compound; space group; case; lab value; method; cell volume per atom [Å^3/atom]
BiY2O2; I4/mmm, No. 139; uniaxial strain ε = +1.5% along [100]; -; r2SCAN+SOC; 20.2
tetragonal yttrium dicarbide; -; ε_biax = -2% in the (001) plane; unstrained YC2 (I4/mmm): volume 13.95 Å³/atom (diffraction); HSE06 hybrid DFT; 13.3